Benchmark for B2 LuIr (Pm-3m)

Volume
- calculated, vdW-DF3-opt2: 18.5 Å³/atom
- calculated, vdW-DF2: 20.46 Å³/atom
- calculated, rVV10: 19.38 Å³/atom
- calculated, DFT (LDA): 17.68 Å³/atom
- calculated, AM05: 18.17 Å³/atom
- calculated, PET-OMat-S (machine-learned potential): 18.86 Å³/atom
- calculated, PBE0: 18.68 Å³/atom
- calculated, PBE+D3: 18.35 Å³/atom
- calculated, revPBE+D3: 18.14 Å³/atom
- calculated, LAK: 19.23 Å³/atom
- calculated, DFT (PBEsol): 18.22 Å³/atom
- calculated, DFT (PBE): 18.96 Å³/atom
- calculated, OFR2: 18.28 Å³/atom
- calculated, hybrid DFT (HSE06): 18.68 Å³/atom
- measured: 18.50 Å³/atom (diffraction)
- measured: 18.46 Å³/atom (diffraction)

Lattice constant a
- calculated, OFR2: 3.319 Å
- calculated, PBE+D3: 3.323 Å
- calculated, BEEF-vdW: 3.373 Å
- calculated, AM05: 3.312 Å
- calculated, rev-vdW-DF2: 3.336 Å
- calculated, DFT (PBEsol): 3.315 Å
- calculated, DFT (PBE): 3.36 Å
- calculated, r²SCAN+D4: 3.325 Å
- calculated, PBE0: 3.343 Å
- calculated, vdW-DF3-opt2: 3.332 Å
- calculated, r²SCAN0: 3.333 Å
- calculated, hybrid DFT (HSE06): 3.343 Å
- calculated, DFT (r2SCAN): 3.342 Å
- calculated, DFT (LDA): 3.281 Å
- measured: 3.33 Å (CsCl type)

Formation energy
- calculated, HSE06+D3: -1.057 eV/atom
- calculated, DFT (PBE): -0.889 eV/atom
- calculated, DFT (LDA): -0.917 eV/atom
- calculated, PBE0: -1.037 eV/atom
- calculated, PET-OMATPES (a learned potential that was trained on r²SCAN), at its own relaxed structure and not DFT's: -1.118 eV/atom
- calculated, revPBE+D3: -0.885 eV/atom
- calculated, BEEF-vdW, with its ensemble's spread: -0.915 eV/atom
- calculated, DFT (PBEsol): -0.874 eV/atom
- calculated, RPBE: -0.871 eV/atom
- calculated, revPBE: -0.875 eV/atom
- calculated, PET-OMat (a learned potential that was trained on PBE), at its own relaxed structure and not DFT's: -0.967 eV/atom
- calculated, hybrid DFT (HSE06): -1.01 eV/atom
- calculated, MS2: -0.827 eV/atom
- calculated, DFT (r2SCAN): -1.013 eV/atom
- measured: -171 kJ/mol, or -0.886 eV/atom (formation enthalpy, 298 K, high temperature calorimetry)